Calculated properties

ordered Hg0.5Zn0.5S0.5Se0.5 (R3m, #160), ε_biax = +3% in the (0001) plane
functional: GGA-PBE
atomic volume: 26.1 Å³/atom

CrSi (P2_13, #198), ε_biax = +2% in the (001) plane
functional: PET-OMAD-S (machine-learned potential)
atomic volume: 12.0 Å³/atom
expt.: unstrained CrSi (P213): volume 12.33 Å³/atom (diffraction)

Ge2Sc2STe4 (Cm, #8)
functional: GGA-PBE
atomic volume: 27.7 Å³/atom

Al (Fm-3m, #225)
functional: WC
atomic volume: 16.1 Å³/atom
expt.: volume 16.41 Å³/atom (diffraction)

Bi2Pt2ZrSr (R3m, #160)
functional: GGA-PBE
atomic volume: 26.9 Å³/atom

LaYSc2O6 (P4/mmm)
functional: RPBE
atomic volume: 13.6 Å³/atom

ordered Sn0.5Si0.5O2 (P2_1, #4), [001] axis strained uniaxially by -1.5%
functional: MACE-MPA-0 (machine-learned potential)
atomic volume: 18.6 Å³/atom

RhNb (Pmma, #51), [010] axis strained uniaxially by +2%
functional: r²SCAN
atomic volume: 15.8 Å³/atom
expt.: unstrained RhNb (Pmma): volume 15.25 Å³/atom (diffraction)

O3-CoNaO2, [1-100] axis strained uniaxially by +1.6%
functional: GGA-PBEsol
atomic volume: 9.3 Å³/atom

4H-SiC, [1-100] axis strained uniaxially by +2.4%
functional: GGA-PBE
atomic volume: 10.7 Å³/atom
expt.: unstrained SiC (R3m): volume 10.33 Å³/atom (diffraction)

fcc Ag
functional: GGA-PBE
atomic volume: 17.8 Å³/atom
expt.: volume 17.05 Å³/atom (293 K, diffraction)

In4As3N (P-43m, #215)
functional: optB86b-vdW
atomic volume: 25.1 Å³/atom

TlS (I4/mcm, #140)
functional: GGA-PBE
atomic volume: 25.7 Å³/atom

rock salt PbSe
functional: PW91
atomic volume: 29.9 Å³/atom
expt.: volume 28.67 Å³/atom (298 K, diffraction)

zinc blende GaP, [110] axis strained uniaxially by +1%
functional: GFN1-xTB (tight binding)
atomic volume: 22.6 Å³/atom
expt.: unstrained GaP (F-43m): volume 20.24 Å³/atom (diffraction)

Fe2Ba3Si4O14 (C2, #5)
functional: PBE+U
atomic volume: 13.9 Å³/atom